{"formula": "magnetite (Fe3O4)", "sg": "Fd-3m", "xc": "r2SCAN+D3", "remark": "D3 may have made this false; without LO-TO splitting", "maximum zone-center phonon frequency (no LO-TO splitting) [cm⁻¹]": 668, "lab value": "highest zone-centre phonon = 668 cm⁻¹ (inverse spinel, A1g Raman mode, Raman spectroscopy)"}
{"formula": "RbFeMo2O8 (rubidium iron molybdate)", "sg": "P-3m1, #164", "xc": "PBEsol", "remark": "in its own antiferromagnetic order", "total magnetic moment per atom [μB per atom]": 0.00}
{"formula": "lanthanum germanide (La5Ge3)", "sg": "P6_3/mcm, #193", "xc": "revPBE", "spin moment per La atom [Bohr magnetons]": 0.00}
{"formula": "CaV2O6 (calcium metavanadate)", "sg": "C2/m, #12", "xc": "BLYP", "remark": "it relaxed far from the starting structure; of the electrons alone, at long wavelengths", "refractive index n": 1.93, "optical birefringence": 0.329}
{"formula": "AuSe (gold monoselenide)", "sg": "C2/m, #12", "xc": "HSE06, corrected for spin-orbit coupling", "theoretical E_gap [eV]": 0.92, "lab value": "band gap = 0.6 eV (α, bulk)"}
{"formula": "C-type lutetium oxide", "xc": "BEEF-vdW", "C33 [GPa]": 224, "C44 [GPa]": 76.1, "C66 [GPa]": 76.1}
{"formula": "spessartine (Mn3Al2Si3O12)", "xc": "vdW-DF-cx", "spin moment per Mn atom [Bohr magnetons]": 4.24}
{"formula": "Bi2ZnB2O7", "sg": "Pba2", "xc": "B3LYP", "remark": "of the electrons alone, at long wavelengths", "refractive index n": 2.00, "optical birefringence": 0.0726}
{"formula": "Fe1 Ge3 K2 Se8", "sg": "P2_1, #4", "xc": "HSE06", "formation energy [eV atom⁻¹]": -0.69}
{"formula": "Mn2Mo3O8", "sg": "P63mc", "case": "on the r2SCAN+U structure", "xc": "r2SCAN0", "theoretical minimum direct band gap [eV]": 3.66}
{"formula": "tarapacaite (potassium chromate)", "xc": "HSEsol", "clamped-ion dielectric permittivity ε(∞)": 2.64}
{"formula": "cotunnite (PbCl2)", "sg": "Pnma", "case": "on the r2SCAN+rVV10 structure", "xc": "CAM-B3LYP", "theoretical minimum direct band gap [eV]": 7.77, "lab value": "band gap = 4.86 eV (orthorhombic, 5 K, from n=1 and n=2 excitons, assumed hydrogenic, exciton series)"}
{"formula": "C15 YRh2", "xc": "r²SCAN", "formation energy [eV atom⁻¹]": -0.77, "lab value": "formation enthalpy = -196 kJ/mol (by direct-synthesis calorimetry)"}
{"formula": "B3 Ba5 F1 O9", "sg": "Pnma, #62", "xc": "revPBE+D3", "formation energy [eV atom⁻¹]": -2.91}
{"formula": "B1 barium telluride", "xc": "HSE06, corrected for spin-orbit coupling", "theoretical E_gap [eV]": 2.04}
{"formula": "MoF5 (molybdenum pentafluoride)", "sg": "C2/m, #12", "xc": "RPBE", "remark": "it relaxed far from the starting structure", "spin moment per Mo atom [Bohr magnetons]": 0.46}
{"formula": "LiV3O8 (lithium trivanadate)", "sg": "P2_1/m, #11", "xc": "BEEF-vdW", "length of lattice vector a [Å]": 6.871, "b [Å]": 3.576, "unit cell dimension c [Å]": 11.997, "β [deg]": 104.86}
{"formula": "rock-salt lead selenide", "sg": "Fm-3m, #225", "xc": "r2SCAN+D3", "formation energy [eV atom⁻¹]": -0.68, "lab value": "formation enthalpy = -100 kJ/mol (clausthalite, 298.15 K)"}
{"formula": "Cu2Sb-type dimanganese antimonide", "xc": "r2SCAN0", "formation energy [eV atom⁻¹]": -0.24, "lab value": "formation enthalpy = -27 kJ/mol (give or take 0.015, at 298 K, by direct synthesis calorimetry)"}
{"formula": "Eu3Fe5O12", "sg": "Ia-3d", "xc": "LDA", "length of lattice vector a [Å]": 12.122, "lab value": "a = 12.498 Å (garnet)"}
{"formula": "orthorhombic SiSe2", "sg": "Ibam", "xc": "vdW-DF2", "formation energy [eV atom⁻¹]": -0.34, "lab value": "formation enthalpy = -180 kJ/mol (298 K, thermochemical tables)"}
{"formula": "Ni2B", "sg": "I4/mcm", "xc": "r2SCAN+rVV10", "cell volume per atom [A^3/atom]": 8.5, "lab value": "volume = 8.82 Å³/atom (diffraction)"}
{"formula": "defect chalcopyrite mercury thiogallate", "case": "geometry optimized with r2SCAN", "xc": "HLE17", "theoretical minimum direct band gap [eV]": 2.27, "lab value": "smallest direct gap = 2.85 eV (single crystal, 300 K, approximate, onset of direct transitions, Schottky barrier photosensitivity spectrum)"}
{"formula": "CaIrO3 (calcium iridate)", "sg": "Cmcm, #63", "xc": "PBE", "formation energy [eV atom⁻¹]": -1.68}
{"formula": "AlSb (aluminum antimonide)", "sg": "F-43m, #216", "case": "geometry: r2SCAN-rVV10", "xc": "r2SCAN0", "theoretical E_gap [eV]": 2.54, "lab value": "band gap = 1.6 eV (sphalerite, 298 K)"}
{"formula": "BaV6O11", "sg": "P63/mmc", "xc": "r2SCAN+D4", "isotropic shear modulus [GPa]": 96.1, "effective isotropic Young modulus Y [GPa]": 249, "Poisson's ratio (polycrystalline average)": 0.298, "C11 [GPa]": 356, "C12 [GPa]": 174, "C13 [GPa]": 127}
{"formula": "Na3MoO4Cl", "sg": "P4/nmm", "case": "on the r2SCAN structure", "xc": "r2SCAN with independent particles and HSE06's gap, where absorption reaches 1 per μm", "theoretical E_g^opt [eV]": 6.05}
{"formula": "BaMgF4 (barium magnesium fluoride)", "sg": "Cmc2_1, #36", "xc": "AM05", "bulk elastic modulus [GPa]": 58, "lab value": "bulk modulus = 60.65 GPa (orthorhombic, 293 K, adiabatic, Hill average of single-crystal constants, ultrasonic pulse)"}
{"formula": "antifluorite potassium sulfide", "xc": "RPBE", "cell volume per atom [A^3/atom]": 36.9, "lab value": "volume = 33.65 Å³/atom (diffraction)"}
{"formula": "Ca4GdO(BO3)3 (GdCOB)", "sg": "Cm, #8", "xc": "B3LYP", "theoretical E_gap [eV]": 6.38}
{"formula": "cubic calcium fluoride", "xc": "r2SCAN0", "remark": "of the electrons alone, at long wavelengths", "refractive index n": 1.44, "optical birefringence": 0.000, "lab value": "refractive index = 1.434 (fluorite, visible light); CaF2 (Fm-3m): size of the birefringence = 0.0025 (evaporated film, from columnar microstructure, optic axis normal to film)"}
{"formula": "rock-salt RbF", "sg": "Fm-3m", "xc": "vdW-DF3-opt2", "remark": "without LO-TO splitting", "maximum zone-center phonon frequency (no LO-TO splitting) [cm⁻¹]": 162, "lab value": "highest zone-centre phonon = 156 cm⁻¹ (far-infrared reflection)"}